| Formula | Space group | System | Functional | Result | expt. |
|---|---|---|---|---|---|
| CuCd2AlSe4 | I-4 | - | DFT-HSE06 | lattice thermal conductivity along the a axis at 300 K from the Boltzmann transport equation with HSE06 4.26 W/(m K); κL along b at 300 K (BTE, HSE06) 4.26 W/(m K); HSE06 κph(300 K) along the crystallographic c axis from the Peierls–Boltzmann equation 3.60 W/(m K); phonon MFP at 50% of cumulative κL at 300 K from the HSE06 Boltzmann transport equation 155.3 nm; average lattice thermal conductivity without isotope scattering at 300 K from the Boltzmann transport equation using HSE06 4.08 W/(m K); four-phonon contribution to the total scattering rate of heat-carrying phonons at 300 K (HSE06) 15.4 % | - |
| orthorhombic Nd3GaO6 | Cmc2_1, No. 36 | - | r²SCANh | mean atomic volume 14.9 Å3/atom | volume 14.77 Å³/atom (diffraction) |
| alpha-MnMoO4 | - | - | HSE06, on the structure from r²SCAN+U+rVV10 | optical permittivity ε_opt 3.72 | - |
| orthorhombic ordered Rb1.5Na0.5Te | Pmn2_1, No. 31 | start: r²SCAN, carriers: holes | G₀W₀@r²SCAN | mh* (G0W0, lightest direction) 2.64 m_0; maximum directional hole effective mass (G₀W₀) 17.85 m_0; assured G0W0 hole DOS effective mass 3.03 m_0; Nv*K* (holes, G_0W_0) 0.8; assured p-type complexity factor calculated with G0W0 0.8 | - |
| tetragonal Sc2Mo | I4/mmm, No. 139 | - | DFT-PBEsol | modulus of rigidity 21 GPa; elastic modulus (E) 58 GPa | - |
| cubic Y4PdCd(110) surface | F-43m, No. 216 | - | DFT-r2SCAN | surface formation energy 1.17 J m-2 | - |
| Sc2BiTe | Pbcm | - | the Boltzmann equation for a metal (r²SCAN, scaled by Ziman's formula, with PBEsol's spin-orbit correction) | phonon-limited resistivity at 77 K from the Ziman formula (r2SCAN, including any spin-orbit correction) 4.45 μΩ cm | - |
| orthorhombic ordered Mg0.75Cd0.25O(100) surface | Pmn2_1, No. 31 | - | DFT-r2SCAN | surface formation energy 1.37 J m-2 | - |